Calculated properties

crystal & space group & case & experiment & theory & calculated band gap [eV] \\
\hline
CoNi$_2$Ru & C2/m & keeping the FeCoNi$_2$ lattice & - & PBE & 0.0 \\
Re$_{4}$Se$_{3}$Te$_{5}$ & P3m1 & - & - & rev-vdW-DF2 & 0.0 \\
SnSiO4 & Cmmm & - & - & GW (G₀W₀@PBEsol) & 4.2 \\
MgZnAl4O8 & F-43m & - & - & PBEsol+D3(BJ) & 4.2 \\
CoZnO2 & R-3m & started as R-3m & - & PBEsol & 0.0 \\
CuInTb & P$\bar{6}$2m & (0001) in-plane biaxial strain of -2.25% & - & PBEsol & 0.0 \\
AgLa$_2$Sb$_4$Zn & P$\bar{4}$m2 & - & - & r2SCAN & 0.0 \\
WMoSe3Te & - & sheet, +0.75% uniaxial strain along a shortest lattice vector & - & rev-vdW-DF2 & 1.4 \\
Si$_{11}$Sn & C222 & (001) in-plane biaxial strain of +1.6% & - & AM05 & 0.0 \\
Mo2Se3Te & P3m1 & -1.5% uniaxial strain along [0001] & Mo2Se3Te (alloy, P63/mmc): optical gap 1.42 eV (1 layer, photoluminescence peak) & GW (G₀W₀@PBE) & 0.9 \\
defect chalcopyrite CdIn2Te4 & I-4 & - & band gap 1.15 eV (indirect) & WC & 0.8 \\
hexagonal Zr$_{4}$CdGeC$_{2}$ & P-6m2, no. 187 & - & - & r2SCAN+rVV10 & 0.0 \\
rhombohedral barium titanate & R3m & - & BaTiO3 (P4mm): band gap 3.55 eV (polycrystal, optical band gap) & HSE06 & 3.7 \\
SbSBr & Pnma & - & optical gap 2.2 eV (approximate, light absorption) & LDA (VWN) & 1.5 \\
ordered Hf$_{0.5}$Zr$_{0.5}$WSi & P$\bar{6}$2m & - & - & revTPSS & 0.0 \\
ordered WSe$_{1.25}$Te$_{0.75}$ & P3m1 & - & - & HSE06@PBE & 1.0 \\
CSnTaTi & Pmm2 & pressurized to 10 GPa & - & PBE & 0.0 \\
β-silicon nitride & - & +1.6% biaxial strain parallel to (11$\bar{2}$0), zero out-of-plane strain & unstrained Si3N4 (amorphous): band gap 5.0 eV (stoichiometric) & HSE06@PBE & 5.5 \\
ordered Cd$_{0.25}$Zn$_{0.75}$Se$_{0.25}$Te$_{0.75}$ & P3m1 & pressurized to 4.5 GPa & - & PBEsol & 0.3 \\
cubic diamond (carbon) & - & (001) in-plane biaxial strain of +3.6% & unstrained C (diamond, Fd-3m): band gap 5.48 eV (298 K) & GW (G₀W₀@PBE) & 4.2 \\
CaCdIP & Pmm2 & pressurized to 1 GPa & - & HSE06@PBE & 2.0 \\
Ga$_2$InO$_6$Sc & R3 & (0001) in-plane biaxial strain of +0.75% & - & GLLB-SC & 4.9 \\
fcc titanium & - & (110) in-plane biaxial strain of -3% & unstrained Ti (hexagonal): band gap 0 eV (a metal, no gap) & LDA & 0.0 \\
strontiofluorite (strontium fluoride) & - & - & - & AM05 & 7.0 \\